Computed values

monoclinic HfWO5 (space group No. 6); r2SCANh; calculated energy gap: 2.6 eV
orthorhombic zirconium titanate(100) (space group No. 31), film 7.8 angstroms in thickness; HSE06+D3(BJ); calculated energy gap: 5.5 eV; vs expt.: bulk ZrTiO4 (alloy, Pbcn): band gap = 3.65 eV (diffuse reflectance at room temperature)
L10 FeNi(110) (space group No. 123), film 3.5 angstroms in thickness; DFT-PBE; calculated energy gap: 0.0 eV
monoclinic HfZrS4 (space group No. 10); DFT-HSE06; calculated energy gap: 1.5 eV
tetragonal Al2PAs(100) (space group No. 115), film 13.9 angstroms in thickness; DFT-HSE06; calculated energy gap: 1.6 eV
trigonal Cd2SeTe(11-20) (space group No. 156), film 4.5 angstroms in thickness; DFT-PBEsol; calculated energy gap: 2.2 eV
monoclinic Sn2Ge6Se7S (space group No. 8); rev-vdW-DF2; calculated energy gap: 0.6 eV
rhombohedral PbCdS2(11-20) (space group No. 166), film 4.0 angstroms in thickness; DFT-PBEsol; calculated energy gap: 2.0 eV